[DFT (LDA)] BaBPO5 (space group P3221): atomic volume = 12 Å^3/atom; vs experiment: volume 12.92 Å³/atom (diffraction)
[DFT-PBEsol] hcp Mg (space group P63/mmc), +2% biaxial strain in the (0001) plane (remark: doubtful: the k-mesh, or the interpolation on it, may be too coarse): total energy per atom referenced to zero strain = 3.040 meV/atom, half-trace of the in-plane stress tensor (compression negative) = 1.460 GPa
[DFT-PBEsol] Nb8Ni3Pt (space group C2/m): bulk modulus = 205 GPa
[r2SCAN+rVV10+SOC] F2 H18 N2 Pd1 Si6 (space group C2/m, #12): effective mass of electrons = 1.33 mₑ